compound  space group  lab value  theory  volume [A^3/atom]
cubic Li₂S  -  volume 15.62 Å³/atom (diffraction)  r2SCAN+rVV10  15
NiPtTe₂  #160  -  r2SCAN+rVV10  22
Sr₃P₁₄  #14  -  r2SCAN+rVV10  23
TlInSe₂  #194  TlInSe2 (I4/mcm): volume 27.90 Å³/atom (diffraction)  r²SCAN  27
LaCoIr₂Si₂  #65  -  GGA-PBE  16
La₃TlH  #221  -  r²SCAN  27
ZnP₄  #92  -  r²SCAN  18
Ra₂LaI₂Br₅  #11  -  r2SCAN+rVV10  37
Zr₅Pb₃Po  #193  -  GGA-PBEsol  23
SiO₂  #33  SiO2 (P3121): volume 12.58 Å³/atom (diffraction)  r²SCAN  17
Sc₃CuN  #167  -  r2SCAN+rVV10  16
KSbTe₂  #43  -  r2SCAN+rVV10  37
Sr2SnTe3  Immm  -  r²SCAN  36
NaBi₃Te₂  #164  -  r²SCAN  34
BiOAt  #129  -  r2SCAN+rVV10  26
RbLi2Br3  Immm  -  r2SCAN+rVV10  27
Be10P2Se7  P3m1  -  r2SCAN+rVV10  16
NaLi₂CoF₆  #1  -  r2SCAN+U  11
AcGaO₃  #167  -  r²SCAN  12
NaAlS₂  #33  -  r2SCAN+rVV10  22
ordered SnSb₀.₅As₀.₅  #166  -  r2SCAN+rVV10  26
RbPdH2  P4/mmm  -  r²SCAN  15
Ba₂SrOI₄  #2  -  r²SCAN  39
AcTe₂F  #38  -  r2SCAN+rVV10  28